Crystal; Space group; System; Functional; Remark; Result; lab value
rhombohedral Zn2HfGeO6; R3, no. 146; -; SevenNet-l3i5+D3(BJ) (machine-learned potential); -; "Voigt–Reuss–Hill shear modulus 84.73 GPa; aggregate Young's modulus Y (VRH) 222.5 GPa; elastic constant C11 340.9 GPa; elastic constant C12 161.1 GPa; elastic constant C13 133.7 GPa; elastic constant C33 266.1 GPa"; -
rhombohedral CaTiO2F2; R3m, no. 160; -; SevenNet-0 (machine-learned potential); -; "elastic constant C44 80.78 GPa; Poisson's ratio (Voigt–Reuss–Hill average) 0.395; polycrystalline longitudinal sound velocity 6.584 km/s; aggregate shear-wave velocity VS 2.745 km/s; ΘD (elastic) 409.3 K"; -
ZrPtS4; -; two-dimensional structure, +1.6% uniaxial strain along the shortest lattice vector, other dimensions fixed; GGA-PBE; -; electron affinity 5.3 eV; -
delafossite AuAlO2; R-3m, no. 166; -; GGA-PBEsol; -; V/N 11 Å3/atom; -
cubic GaAs; F-43m, no. 216; in the GaP lattice; MACE-MPA-0+D3(BJ) (machine-learned potential); -; bulk modulus 118 GPa; unstrained GaAs (cubic, F-43m): bulk modulus = 75 GPa
trigonal HfMoCN; P3m1, no. 156; -; r2SCAN meta-GGA; -; V/N 12 Å3/atom; -
orthorhombic Fe3CoPt3Ni5; Pmmm, no. 47; [001], [100] shear strain component = +2.25%; GGA-PBEsol; -; "mean nearest-neighbor separation 2.490 Å; minimum first-shell distance around Pt 2.534 Å; longest Pt bond length in the first coordination shell 2.698 Å"; -
TaHfN; P31m; -; DFT-LDA; doubtful: it includes the strain energy of another functional's geometry; formation energy -1.5 eV per atom; -
tetragonal Ta3BC2; I4/mmm, no. 139; at 16 gigapascals; PET-OMat-S (machine-learned potential); -; V/N 11 Å3/atom; -
MgCdCu2O4; Pm; -; GGA-PBE; doubtful: the cell isn't fully relaxed; net magnetization 0.0 μB per atom; -
orthorhombic Fe9PtPd2; Cmmm, no. 65; -; PET-OMat-S (machine-learned potential); -; lowest zone-center optical phonon frequency (negative if imaginary) -36.65 cm⁻¹; -
monoclinic Cd2Sb2O7; C2/m, no. 12; -; GGA-PBE; -; V/N 16 Å3/atom; -
β-AgAlO2; -; -; GGA-PBEsol; -; lowest zone-center optical phonon frequency (negative if imaginary) 46.73 cm⁻¹; -
CsCu2Cl3; Cmcm; +4.5% biaxial strain in the (001) plane, other dimensions held; SevenNet-l3i5 (machine-learned potential); -; "energy difference ΔE with respect to the unstrained lattice 7.003 meV atom⁻¹; average of the two in-plane principal stresses (tension taken as positive) 0.775 GPa"; -
Pb2ScNbO6; P4/mmm; -; GGA-PBE; doubtful; direction-averaged hole mass mh (harmonic mean) 0.479 m₀; -
PbSi5N8; R-3m; -; PBEsol+D3(BJ); -; effective mass of electrons 0.30 m₀; -
hexagonal SrTiRu6Si4; P6/mmm, no. 191; -; GGA-PBE; -; density of states within about 0.4 eV of the Fermi energy 0.916 states/eV per atom; -
Ir2RhNiAl4; P4mm; +0.75% biaxial strain in the (001) plane; GGA-PBE; -; V/N 13 Å3/atom; -
Pd2Au; Immm; +4.5% shear strain between [100] and [010]; r2SCAN meta-GGA; -; calculated electronic band gap 0.0 eV; -
alpha-Si3N4; -; -; PET-OMAD-S (machine-learned potential); -; V/N 11 Å3/atom; volume = 10.49 Å³/atom (diffraction)
FeB-type TiSi; Pnma; +0.8% uniaxial strain along [010]; r2SCAN meta-GGA; -; V/N 15 Å3/atom; -
tetragonal ZnO; P42/mnm, no. 136; -; HSE06+D3(BJ); -; calculated electronic band gap 2.5 eV; ZnO (phase not stated): band gap = 3.37 eV (bulk literature value)
orthorhombic GaAl2Sb3; Imm2, no. 44; -; HSE06@PBE; -; calculated electronic band gap 1.3 eV; -
rock-salt InN; -; in the ScN lattice; DFT-LDA; -; "Voigt–Reuss–Hill shear modulus 157.3 GPa; aggregate Young's modulus Y (VRH) 408.3 GPa; elastic constant C11 581.3 GPa; elastic constant C12 213.4 GPa; elastic constant C44 141.7 GPa"; -
thortveitite-type Mg2As2O7; C2/m; -; r2SCAN meta-GGA; without LO-TO splitting; highest optical phonon frequency at Γ 1008 cm⁻¹; highest zone-centre phonon = 1006 cm⁻¹ (powder, highest infrared absorption maximum)
Ti8C5; R-3m; +0.5% biaxial strain in the (11-20) plane; PET-OMat-S (machine-learned potential); -; V/N 13 Å3/atom; -
monoclinic GeSiN2O; P21, no. 4; under biaxial strain of +1.5% in the (100) plane; GGA-PBE; doubtful; direction-averaged hole mass mh (harmonic mean) 6.668 m₀; -
orthorhombic Ca3AsSb; Pmm2, no. 25; under biaxial strain of +1% in the (001) plane; GGA-PBE; -; lowest zone-center optical phonon frequency (negative if imaginary) 69.28 cm⁻¹; -
monoclinic CdZn5O6; Cm, no. 8; under biaxial strain of +1.6% in the (100) plane; PET-MAD-S 1.6 (machine-learned potential); -; V/N 13 Å3/atom; -
orthorhombic TiSiO4; Cmmm, no. 65; -; DFT-LDA; -; direction-averaged hole mass mh (harmonic mean) 1.740 m₀; -
TaAs2; C2/m; -; GGA-PBEsol; -; V/N 18 Å3/atom; -
orthorhombic FeSbAs; Pmn21, no. 31; (001) plane strained biaxially by +1%, remaining dimensions unchanged; PET-OMAD-S (machine-learned potential); -; "energy difference ΔE with respect to the unstrained lattice 3.132 meV atom⁻¹; average of the two in-plane principal stresses (tension taken as positive) 2.871 GPa"; -